Calculated properties

Q: What does DFT-PBE give for Pb replacing Al in GaAlO₃ [R32] (site fraction 1/8)?
A: The lattice constant a is 5.023 Å, the lattice constant c is 13.53 Å, the mean distance from the doped site to its 6 nearest neighbours is 2.282 Å and the change in volume per atom is 4.619 %.

Task: estimate the DFT (LDA) result for a neutral Sn vacancy (4-fold site) in Sn2Si3C2Ge3 [Cm] (30-atom cell).
Answer: density of states within about 0.4 eV of the Fermi level 0.209 states/eV per atom

Q: What does WC give for the (110) surface plane of beta-MoNi₄ (d_slab = 8.1 Å) (remark: doubtful: it includes the strain energy of another functional's geometry)?
A: The surface energy is 2.8 J/m2.

Q: What does HSE06@PBE give for a neutral Ga-on-In antisite (site 1 of 3) in In3Ga2AlN6 [P3m1] (36-atom cell)?
A: The calculated widest gap near the Fermi level is 1.338 eV and the calculated gap between filled and empty levels is 1.338 eV.

Task: estimate the DFT-PBE result for the (100) surface plane of RuCoNiSi₆ [Imm2] (d_slab = 3.8 Å).
Answer: surface energy 1.4 J/m2

Task: estimate the DFT-PBE result for the (110) surface plane of ZrSiO₄ [I4₁/amd] (d_slab = 4.7 Å).
Answer: ionization energy 7.8 eV

Task: estimate the PBEsol+SOC result for the (112̄0) surface plane of TaNbC₂ [P6̄m2] (d_slab = 7.4 Å).
Answer: density of states within about 0.2 eV of the Fermi level 0.532 states/eV per atom

Task: estimate the MACE-MPA-0 (machine-learned potential) result for the (11-20) surface of PbSiGe2 [P3m1] (6.3 Å film).
Answer: surface energy 0.6 J/m2

Q: What does DFT-r2SCAN give for the (010) surface plane of NbVO₅ [Cm] (d_slab = 5.5 Å)?
A: The ionization energy is 6.9 eV.

Task: estimate the DFT-PBE result for neutral Li in an interstitial position in Al₂SbAs [P4̄m2] (supercell size: 32 atoms) (remark: doubtful).
Answer: net spin moment of the cell 0.416 μB and largest spin moment on one atom 0.008 μB

Task: estimate the DFT-r2SCAN result for the (010) surface of SnGeSi4 [Imm2] (6.0 Å film, hydrogen-capped).
Answer: distance between the film's outermost nuclei other than H 4.209 Å and shortest distance between two atoms other than H 2.371 Å

Q: What does DFT-r2SCAN give for a (001) film of YNi (about 11 Å thick, with Al for the outermost Ni)?
A: The density of states within about 0.2 eV of the Fermi level is 0.896 states/eV per atom.

Q: What does DFT-PBEsol give for neutral H in an interstitial position in Zr₃CN₂ [P3̄m1] (relative to the pure elements, supercell of 24 atoms)?
A: The defect formation energy is 1.1 eV.

Task: estimate the PET-MAD-S 1.6 (machine-learned potential) result for the (001) surface of Ta2NbSi6 [C222] (19.7 Å film).
Answer: surface energy 2.4 J/m2

Q: What does PW91 give for Al replacing Ge in a sheet of GeSe (12.5% Al doping)?
A: The work function is 3.8 eV.

Q: What does PET-OMat-S (machine-learned potential) give for the (311) surface plane of V [Im3̄m] (d_slab = 4.1 Å)?
A: The surface energy is 2.6 J/m2.
Experimentally, V (bcc, Im-3m) has a mean surface energy of 2.5 J/m².

Task: estimate the DFT-PBE result for the (010) surface plane of orthorhombic ZnSiN₂ [Pna2₁] (d_slab = 6.3 Å).
Answer: ionization energy 6.0 eV

Q: What does r2SCAN+rVV10 give for the (001) surface plane of W₂MoSi₆ [C222] (d_slab = 13.3 Å)?
A: The work function is 4.3 eV.

Q: What does DFT-PBEsol give for CoNi₃HfZrSi₄ [P2]?
A: The net moment is 0.1 μB/atom.

Task: estimate the MACE-MPA-0 (machine-learned potential) result for VMnP [P4/nmm].
Answer: shear modulus (Hill average) 70.88 GPa, Young's modulus (Hill average) 187.9 GPa, elastic constant C11 195.8 GPa, elastic constant C12 160.5 GPa, elastic constant C13 143.3 GPa and elastic constant C33 376.8 GPa

Q: What does DFT-HSE06 give for beta-ZrNCl?
A: The calculated band gap is 2.8 eV.
Experiment gives it a band gap of 2.5 eV.

Task: estimate the DFT-r2SCAN result for a sheet of Hf3ZrSe8.
Answer: mean distance to the nearest neighbour 2.671 Å, height between the outermost atoms 3.117 Å, lattice constant a 3.780 Å, lattice constant b 13.08 Å and mean distance from Se to its 3 nearest neighbours 2.677 Å

Q: What does DFT-r2SCAN give for the (112̄0) surface plane of Ga₃PAsSb [P3m1] (d_slab = 8.0 Å)?
A: The ionization energy is 5.1 eV.

Task: estimate the DFT (LDA) result for a (112̄0)-oriented film of BeZrB (about 8 Å thick, orientation given in the ordered crystal's axes, with gallium in place of the outermost beryllium).
Answer: work function 4.7 eV

Q: What does PET-OMat-S (machine-learned potential) give for Pb₃GeSn₂ [P3m1]?
A: The energy of formation is 0.2 eV/atom.

Q: What does DFT-r2SCAN give for In2AlGaPAs3 [Pmm2]?
A: The volume is 25 Å³/atom.

Q: What does DFT-r2SCAN give for Al₃In₃Ga₂P₂As₆ [Pm]?
A: The mean electron mass is 0.10 m_e.

Task: estimate the DFT-PBE result for Al₂AsP [P4̄m2].
Answer: highest zone-centre vibration of the computed cell 402.8 cm⁻¹ and energy of mixing from AlP and AlAs in the F-43m structure 8.086 meV/atom

Task: estimate the DFT-PBE result for the (112̄0) surface plane of LaY [P6̄m2] (d_slab = 8.9 Å).
Answer: density of states within about 0.2 eV of the Fermi level 1.735 states/eV per atom

Task: estimate the RPBE result for the (112̄0) surface plane of Al₂O₃ [R3̄] (d_slab = 9.6 Å).
Answer: electron affinity 3.4 eV
Experiment gives Al2O3 (phase not stated) an electron affinity of 1.35 eV.

Q: What does DFT-r2SCAN give for a neutral Pt-site vacancy in Ir₇Pt [Cmmm] (Ir-rich limit, 32-atom supercell)?
A: The defect formation energy is 1.6 eV.

Task: estimate the revTPSS result for Pt₃PdBi₃Sb₅ [P1] (remark: doubtful: it includes the strain energy of another functional's geometry).
Answer: energy of formation -0.3 eV/atom